Computed values

When cobalt monogermanide (CoGe) [P6<sub>3</sub>/mmc, hexagonal] is calculated with DFT-r2SCAN, the calculated band-gap energy is 0.0 eV. Experimentally, CoGe (P213) has a band gap of 0 eV (metallic, no gap).
When InNaRbI<sub>3</sub> [P2<sub>1</sub>/m, monoclinic] is calculated with r2SCAN+rVV10, the electron occupation of the 4p subshell per rubidium atom is 6.0, the rubidium 4p band centre (filled states only, valence band top at zero) is -10.61 eV, the electron occupation of the 5s subshell per indium atom is 1.6, the indium 5s band centre (filled states only, valence band top at zero) is -3.42 eV, the electron occupation of the 5p subshell per indium atom is 1.3 and the electron occupation of the 5p subshell per iodine atom is 5.5.
We ran DFT-r2SCAN on uranium oxytelluride (UOTe) [P4/nmm, tetragonal] and found that its ε′(633 nm) is 10 and its optical dielectric constant (imaginary part, 633 nm) is 9.8.
When Mn9Co7 [Pm-3m] is calculated with DFT-r2SCAN, the single-crystal elastic constant C11 is 277 GPa, the single-crystal elastic constant C12 is 119 GPa and the single-crystal elastic constant C44 is 129 GPa.
When Nb<sub>2</sub>AuSe<sub>6</sub> [C2/m, monoclinic] is calculated with r2SCAN+rVV10, the first-neighbor distance r(Au–Se) is 2.51 angstrom and the first-neighbor distance r(Nb–Se) is 2.61 angstrom.
We ran DFT-r2SCAN on hexagonal Sc3In [P63/mmc] and found that its interband part of Im ε(ω) at a photon energy of 0.5 eV is 31, its interband part of Im ε(ω) at a photon energy of 0.75 eV is 30, its interband part of Im ε(ω) at a photon energy of 1 eV is 29, its interband part of Im ε(ω) at a photon energy of 1.25 eV is 33, its interband part of Im ε(ω) at a photon energy of 1.5 eV is 24 and its interband part of Im ε(ω) at a photon energy of 2 eV is 14.
When Zn<sub>3</sub>CuMg<sub>2</sub> [R-3m, rhombohedral] is calculated with DFT-r2SCAN, the principal EFG component V<sub>zz</sub> at the Mg site is 0.09 ×10²¹ V/m², the (V<sub>xx</sub> − V<sub>yy</sub>)/V<sub>zz</sub> at the Mg site is 0.00, the Mg NQCC (absolute value) is 0.433 MHz, the position of the highest-frequency peak in the magnesium NQR spectrum is 0.130 MHz, the principal EFG component V<sub>zz</sub> at the Cu site is -1.59 ×10²¹ V/m² and the (V<sub>xx</sub> − V<sub>yy</sub>)/V<sub>zz</sub> at the Cu site is 0.00.
We ran DFT-r2SCAN on CaAgTl [P-6m2] and found that its principal EFG component V<sub>zz</sub> at the Tl site is 41.2 ×10²¹ V/m² and its (V<sub>xx</sub> − V<sub>yy</sub>)/V<sub>zz</sub> at the Tl site is 0.00.
When Hf3Zn3Al [Imm2] is calculated with DFT-r2SCAN, the average volume of hafnium atoms by Bader partitioning is 17.1 Å³, the average volume of zinc atoms by Bader partitioning is 19.2 Å³ and the average volume of aluminum atoms by Bader partitioning is 14.6 Å³.
We ran DFT-r2SCAN on RuTiBiO<sub>6</sub> [P312, trigonal] and found that its average spin moment m<sub>s</sub> per Ru site including the moments it induces is 2.89 Bohr magnetons.
When AlGaMg [Pnma, orthorhombic] is calculated with DFT-r2SCAN, the single-crystal elastic constant C44 is 17.6 GPa, the single-crystal elastic constant C55 is 33.7 GPa and the single-crystal elastic constant C66 is 24.7 GPa.
We ran DFT-HSE06 on C<sub>11</sub>H<sub>12</sub>O<sub>7</sub>S [P2<sub>1</sub>/m, monoclinic] and found that its calculated band-gap energy is 4.5 eV.
We ran DFT-r2SCAN on Ti6Mn5Ir [Immm] and found that its DOS at the Fermi level is 0.65 per eV per atom.
We ran DFT-r2SCAN on CoZr<sub>2</sub>As<sub>2</sub> [P6<sub>3</sub>/mmc, hexagonal] and found that its electron occupation of the 4d subshell per zirconium atom is 3.2, its occupied Zr 4d band centre relative to E<sub>F</sub> is -3.02 eV, its electron occupation of the 3d subshell per cobalt atom is 7.9, its occupied Co 3d band centre relative to E<sub>F</sub> is -2.18 eV, its electron occupation of the 4s subshell per arsenic atom is 1.5 and its occupied As 4s band centre relative to E<sub>F</sub> is -12.19 eV.
When PdNiLa<sub>2</sub>P<sub>2</sub> [P-6m2, hexagonal] is calculated with DFT-r2SCAN, the unscreened Drude plasma energy is 2.55 eV, the lowest unscreened intraband plasma energy over electric-field directions is 1.32 eV, the lowest plasmon energy ħω_pl is 14.36 eV, the solar absorptance α<sub>s</sub> (opaque) is 56 %, the T<sub>lum</sub> (film thickness 10 nm) is 29 % and the hyperbolic bandwidth is 0.18 eV.
When Sn<sub>5</sub>InMg<sub>6</sub> [Immm, orthorhombic] is calculated with DFT-r2SCAN, the lightness (L*) is 89, the CIELAB a* is -5, the CIE b* is 1 and the C* is 5.
When NiCo<sub>3</sub>Ti<sub>2</sub> [R-3m, rhombohedral] is calculated with r2SCAN + spin-orbit coupling, the spin magnetization μ₀M is 0.44 T.
When C31H24N9O [P1] is calculated with r2SCAN+rVV10, the average C Bader charge is 0.33 e, the average H Bader charge is 0.08 e, the average O Bader charge is -1.11 e and the average N Bader charge is -1.24 e.
We ran DFT-r2SCAN on strontium selenate (SrSeO<sub>4</sub>) [I4<sub>1</sub>/amd, tetragonal] and found that its energy separation ΔE to the next valence band is 0.00 eV.
We ran r2SCAN+U+rVV10 on WTeBr<sub>9</sub> [P2<sub>1</sub>/m, monoclinic] and found that its W-projected spin moment magnitude from a calculation with spin-orbit coupling is 0.72 Bohr magnetons.
When Sn<sub>2</sub>AuPdBa [P4/nmm, tetragonal] is calculated with DFT-r2SCAN, the atomic volume is 25 Å^3/atom.
We ran r2SCAN+rVV10 on AlAc<sub>4</sub>Te<sub>3</sub> [Pm-3m, cubic] and found that its unscreened Drude plasma energy is 2.77 eV, its lowest plasmon energy ħω_pl is 11.15 eV, its solar absorptance α<sub>s</sub> (opaque) is 56 %, its T<sub>lum</sub> (film thickness 10 nm) is 54 % and its absorptive part ε<sub>2</sub> of the interband dielectric function averaged from 800 to 2500 nm is 22.
When Na3Cr2ZrTe6 [C2/m] is calculated with r2SCAN+rVV10, the magnetic moment on the chromium atom is 3.49 Bohr magnetons and the magnetic moment on the zirconium atom is 0.16 Bohr magnetons.
We ran DFT-r2SCAN on NpNi<sub>2</sub>Na<sub>2</sub>S<sub>4</sub> [C2/m, monoclinic] and found that its first-neighbor distance r(Ni–S) is 2.32 angstrom, its first-neighbor distance r(Np–S) is 2.70 angstrom and its first-neighbor distance r(Na–S) is 2.93 angstrom.
When PdPuO4 [P21/c] is calculated with DFT-r2SCAN, the effective hole mass along a direction tilted 3° from the c axis is 1.1 m0, the m<sub>h</sub>* along b is 1.3 m0 and the hole effective mass at 3° from the normal to the bc plane is 9.7 m0.
We ran DFT-HSE06 on GaNa<sub>2</sub>F<sub>5</sub> [Cmcm, orthorhombic] and found that its calculated band-gap energy is 8.1 eV.
We ran DFT-r2SCAN on CaSc4Pd5 [P4/mmm] and found that its hyperbolic bandwidth is 0.00 eV and its absorptive part ε<sub>2</sub> of the interband dielectric function averaged from 800 to 2500 nm is 28.
We ran DFT-r2SCAN on Ca6Au5Ge [Cmmm] and found that its unscreened Drude plasma energy is 4.35 eV, its lowest unscreened intraband plasma energy over electric-field directions is 4.23 eV, its lowest plasmon energy ħω_pl is 10.89 eV, its localized surface plasmon resonance quality factor −ε<sub>1</sub>/ε<sub>2</sub> at 633 nm is 1.5, its solar absorptance α<sub>s</sub> (opaque) is 31 % and its T<sub>lum</sub> (film thickness 10 nm) is 53 %.
When Na<sub>3</sub>VSi<sub>4</sub>O<sub>11</sub>·H<sub>2</sub>O [P-1, triclinic] is calculated with r2SCAN+U, the calculated E<sub>g</sub> (direct) is 1.73 eV.
When Rb8HBr3Cl4 [R-3m] is calculated with r2SCAN+rVV10, the first-neighbor distance r(Rb–H) is 3.25 angstrom, the first-neighbor distance r(Rb–Cl) is 3.26 angstrom and the first-neighbor distance r(Rb–Br) is 3.37 angstrom.
When Pt<sub>2</sub>HfMg [Cmcm, orthorhombic] is calculated with DFT-r2SCAN, the first-neighbor distance r(Hf–Pt) is 2.76 angstrom and the first-neighbor distance r(Mg–Pt) is 2.80 angstrom.
We ran DFT-r2SCAN on elpasolite Cs2KInF6 [Fm-3m] and found that its principal EFG component V<sub>zz</sub> at the Cs site is 0.00 ×10²¹ V/m², its principal EFG component V<sub>zz</sub> at the K site is 0.00 ×10²¹ V/m², its principal EFG component V<sub>zz</sub> at the In site is 0.00 ×10²¹ V/m², its principal EFG component V<sub>zz</sub> at the F site is 6.49 ×10²¹ V/m² and its (V<sub>xx</sub> − V<sub>yy</sub>)/V<sub>zz</sub> at the F site is 0.00.